First-principles data

Crystal	Symmetry	System	observed	Theory	Remark	Result
Cr$_{7}$Gd$_{8}$O$_{24}$	P$\bar{1}$	-	-	r2SCAN	-	density 7.51 g/cc; signed distance to the hull of all other phases (positive above) 32 meV per atom; cohesive energy E$_{c}$ 6.28 eV/atom
W$_{2}$TiC$_{3}$	P6$_{3}$/mmc	rich: C	-	PBEsol	-	surface formation energy of the most favourable termination of the easiest face at the C-rich extreme 3.37 J/m2; work function Φ for the most stable facet and termination at the C-rich limit 4.38 eV
sphene (calcium titanium silicate)	C2/c	-	CaTiSiO5 (P21/c): formation enthalpy -2603.3 kJ/mol (298 K)	HSE06	-	formation energy per atom -3.18 eV/atom
NbP	P63/mmc	(10-10) surface	-	r2SCAN	-	surface energy per unit area 1.22 J/m2
MoScO$_{3}$	R$\bar{3}$	-	-	r²SCAN+U	-	highest magnetic moment on any atom 1.73 Bohr magnetons; saturation magnetic polarisation J$_{s}$ 0.00 T; energetic preference for ferromagnetism over the lowest-lying alternative ordering -169 meV per magnetic atom
Ni$_{12}$Li$_{2}$As$_{7}$	P$\bar{6}$	-	-	r²SCAN+rVV10	-	density 7.64 g/cc; signed distance to the hull of all other phases (positive above) -7 meV per atom; cohesive energy E$_{c}$ 4.35 eV/atom; density of states at the Fermi level 0.55 per eV per atom
Sc9Co3Sn4	Pm-3m	-	-	r2SCAN	-	bulk modulus B$_{0}$ 84 GPa
Be$_{3}$TeSe$_{2}$	Cmc2$_{1}$	-	-	derived from a search for surface states (r²SCAN+rVV10)	may differ on a face or cut of like energy	fraction of the bulk semilocal band gap retained at the surface 92 %
Zr$_{2}$Hf$_{2}$CdN$_{3}$	P6$_{3}$/mmc	-	-	r2SCAN	-	magnetic moment per atom 0.00 μB per atom
tin(II) chloride	P$\bar{3}$m1	(0001) face	-	r²SCAN+rVV10	-	surface energy per unit area 0.09 J/m2
YScNb18V18C38	R-3	(01-12) surface	-	r2SCAN	-	surface energy per unit area 2.50 J/m2
rock-salt strontium telluride	-	-	smallest direct gap 3.6 eV (optical spectroscopy)	G0W0@r²SCAN	-	calculated E$_{g}$ (G0W0) 3.29 eV
Al$_{3}$Gd	Pm$\bar{3}$m	elements: metals	-	r2SCAN	-	minimum site-exchange energy of two unlike atoms 3.61 eV
ZnMgSe$_{2}$	Pmn2$_{1}$	-	-	an optimally tuned hybrid (PBE-based)	-	tuned short-range exact-exchange mixing parameter 41.6 %; ⟨r²⟩ − ⟨r⟩² of the Wannier function used for tuning 2.24 Å²
SiS$_{2}$O$_{8}$	P2$_{1}$/c	carriers: electrons	-	HSE06 with spin-orbit coupling where it matters, over all directions	-	electron band mass 0.58 m0
LaBa$_{4}$SbSe$_{4}$	I4/m	-	-	r²SCANh	-	calculated E$_{g}$ 1.51 eV
Sn$_{6}$Cu$_{3}$Ir$_{8}$Zr$_{7}$Sc$_{3}$Li$_{4}$Sb$_{4}$	Pm	-	-	r2SCAN	-	elastic shear modulus 68 GPa; Young's modulus 174 GPa
rock-salt NbC	Fm-3m	(100) surface	-	the study of adsorption in HSE06 (starting from r²SCAN's structures)	-	HSE06-calculated hydrogen adsorption energy ΔE_H 0.32 eV
TiZr$_{3}$Ba$_{4}$O$_{12}$	Im$\bar{3}$m	(100) face	-	HSE06, as a correction to r²SCAN+rVV10	from the mean of two faces 2.2 eV apart	ionisation energy calculated with HSE06 5.49 eV; electron affinity χ calculated with HSE06 1.33 eV
Sn$_{5}$Nb$_{16}$C$_{12}$	P$\bar{6}$m2	-	-	r²SCAN+rVV10	-	formation energy per atom -0.57 eV/atom
MoBi$_{12}$Sb$_{11}$Te$_{35}$S	P1	-	-	r²SCAN+rVV10	-	calculated E$_{g}$ 0.43 eV
K2TlBiSe3	P213	-	-	r²SCAN+rVV10	-	magnetic moment per atom 0.00 μB per atom
Co$_{3}$Fe$_{4}$Si	R$\bar{3}$m	-	-	r2SCAN	-	highest magnetic moment on any atom 2.96 Bohr magnetons; saturation magnetic polarisation J$_{s}$ 1.97 T; abs(P(E$_{F}$)) 7 %; energetic preference for ferromagnetism over the lowest-lying alternative ordering 183 meV per magnetic atom
CdHgSi$_{2}$As$_{4}$	Pc	-	-	DD-RSH-CAM with spin-orbit coupling	-	calculated DD-RSH-CAM minimum direct gap minus fundamental gap 0.00 eV
Zn$_{2}$NaKP$_{2}$	P$\bar{3}$m1	-	-	r²SCAN+rVV10	-	bulk modulus B$_{0}$ 45 GPa
In$_{4}$TeSe$_{3}$	R3m	-	-	r²SCAN+rVV10	-	hydrogenic donor binding energy 16.4 meV; a$_{B}$* of a hydrogen-like donor 44.0 angstrom; ε$_{static}$ (point-charge screening) 9.9
iridium trioxide	R$\bar{3}$c	-	-	r2SCAN	-	V/N 10.6 Å³/atom
Cu2AlO2	P-3m1	-	-	r2SCAN	-	V/N 10.3 Å³/atom
Ti$_{9}$Si$_{2}$C$_{8}$	P6$_{3}$/mmc	-	-	r2SCAN	-	magnetic moment per atom 0.00 μB per atom
bismuth tetroxide	C2/c	-	BiO2 (monoclinic, C2/c): optical gap 2.0 eV (powder, UV-Vis diffuse reflectance)	HSE06	-	calculated direct gap E$_{g}$^dir 1.81 eV
CuLi$_{2}$Rb$_{3}$Sb$_{2}$	R$\bar{3}$m	-	-	r²SCAN+rVV10	-	formation energy per atom -0.44 eV/atom
Tc$_{3}$C$_{2}$	P$\bar{6}$m2	O in dilute solid solution	-	r2SCAN	-	ΔH$_{sol}$(O on C site) -1.33 eV; E$_{sol}$(O_C) at the solubility limit 1.11 eV; volume change per O atom substituting for C 0.2 Å^3